{"compound": "trigonal zirconium titanium molybdenum nitride ZrTiMo₄N₆", "space_group": "P-3m1", "system": "(0001) plane strained biaxially by +0.75%", "method": "GGA-PBEsol", "lattice parameter a [Å]": 2.885, "unit-cell parameter c [Å]": 16.94, "ρ [g/cm³]": 8.252, "mean nearest-neighbor separation [Å]": 2.162, "distance from titanium to the closest atom in its first coordination shell [Å]": 2.130, "distance from Ti to its farthest first-shell neighbor [Å]": 2.130}
{"compound": "rhombohedral magnesium zinc oxide Mg₆ZnO₇", "space_group": "R-3m", "system": "(0001) plane strained biaxially by +1.2%", "method": "GGA-PBE", "lattice parameter a [Å]": 3.050, "unit-cell parameter c [Å]": 51.38, "ρ [g/cm³]": 3.891, "mean nearest-neighbor separation [Å]": 2.139, "distance from magnesium to the closest atom in its first coordination shell [Å]": 2.124, "distance from Mg to its farthest first-shell neighbor [Å]": 2.143}
{"compound": "orthorhombic scandium iron cobalt germanide ScFe₂Co₂Ge₂", "space_group": "Pnnm", "method": "GGA-PBE", "lattice parameter a [Å]": 6.594, "b-axis lattice constant [Å]": 7.320, "unit-cell parameter c [Å]": 3.978}
{"compound": "WMoS₃Se", "system": "free-standing 2D crystal", "method": "GGA-PBE", "lattice parameter a [Å]": 3.221, "b-axis lattice constant [Å]": 5.571, "mean nearest-neighbor separation [Å]": 2.433, "vertical height h between the lowest and highest atoms [Å]": 3.291}
{"compound": "Y3Sc2InN6", "space_group": "Cm", "method": "GGA-PBEsol", "lattice parameter a [Å]": 17.12, "b-axis lattice constant [Å]": 3.331, "unit-cell parameter c [Å]": 5.780, "ρ [g/cm³]": 5.926, "mean nearest-neighbor separation [Å]": 2.299, "cell angle beta (conventional cell) [degrees]": 109.2}
{"compound": "monoclinic hafnium platinum sulfide HfPtS₄", "space_group": "P2/m", "system": "(100) plane strained biaxially by +3%", "method": "r²SCAN+D3(BJ)", "lattice parameter a [Å]": 5.630, "b-axis lattice constant [Å]": 3.702, "unit-cell parameter c [Å]": 6.123, "ρ [g/cm³]": 6.532, "mean nearest-neighbor separation [Å]": 2.454, "distance from sulfur to the closest atom in its first coordination shell [Å]": 2.431}
{"compound": "MoSeTe", "system": "free-standing 2D crystal", "method": "GGA-PBE", "lattice parameter a [Å]": 3.437, "mean nearest-neighbor separation [Å]": 2.614, "vertical height h between the lowest and highest atoms [Å]": 3.482}
{"compound": "Zn2SnGeO6", "space_group": "R3", "method": "LDA", "lattice parameter a [Å]": 5.121, "unit-cell parameter c [Å]": 13.68, "ρ [g/cm³]": 6.705, "mean nearest-neighbor separation [Å]": 1.935, "distance from oxygen to the closest atom in its first coordination shell [Å]": 1.873, "distance from O to its farthest first-shell neighbor [Å]": 2.298}
{"compound": "hexagonal YSc intermetallic", "space_group": "P-6m2", "system": "(0001) plane strained biaxially by -1.2%", "method": "GGA-PBEsol", "lattice parameter a [Å]": 3.405, "unit-cell parameter c [Å]": 5.364, "ρ [g/cm³]": 4.128, "mean nearest-neighbor separation [Å]": 3.325, "distance from yttrium to the closest atom in its first coordination shell [Å]": 3.325, "distance from Y to its farthest first-shell neighbor [Å]": 3.405}
{"compound": "monoclinic hafnium(IV) oxide", "system": "(100) plane strained biaxially by -1.5%", "method": "GGA-PBE", "lattice parameter a [Å]": 5.225, "b-axis lattice constant [Å]": 5.139, "unit-cell parameter c [Å]": 5.263, "ρ [g/cm³]": 10.04, "mean nearest-neighbor separation [Å]": 2.084, "distance from hafnium to the closest atom in its first coordination shell [Å]": 2.053, "measured": "HfO2 (P21/c): a = 5.117, b = 5.175, c = 5.291 Å (on the paper's own axes); unstrained HfO2 (monoclinic, baddeleyite type, P21/c): density 10.108 g/cm³ (298 K, X-ray density)"}
{"compound": "rhombohedral TlAuNP", "space_group": "R3m", "system": "under an applied pressure of 3 GPa", "method": "GGA-PBEsol", "lattice parameter a [Å]": 3.551, "unit-cell parameter c [Å]": 20.48, "ρ [g/cm³]": 9.942, "mean nearest-neighbor separation [Å]": 2.207, "⟨d⟩ from the Au site to its 4 NNs [Å]": 2.190}
{"compound": "trigonal indium gallium nitride InGaN₂", "space_group": "P3m1", "method": "GGA-PBEsol", "lattice parameter a [Å]": 3.354, "unit-cell parameter c [Å]": 5.500, "ρ [g/cm³]": 6.586, "mean nearest-neighbor separation [Å]": 1.993}